{"formula": "TiZrN2", "sg": "P2/m", "case": "uniaxial strain ∥ [001]: +1.2%", "xc": "GGA-PBEsol", "average volume per atom [Å³ per atom]": 10.6}
{"formula": "ZnCd2Cl6", "sg": "C2/m", "xc": "PBE+D3(BJ)", "average volume per atom [Å³ per atom]": 23.9}
{"formula": "AlInLi2", "sg": "Fm-3m", "xc": "GGA-PBE", "average volume per atom [Å³ per atom]": 17.5}
{"formula": "V2ScK3O8", "sg": "P-3m1", "xc": "PBE+U", "average volume per atom [Å³ per atom]": 16.1, "expt.": "volume 15.36 Å³/atom (293 K, diffraction)"}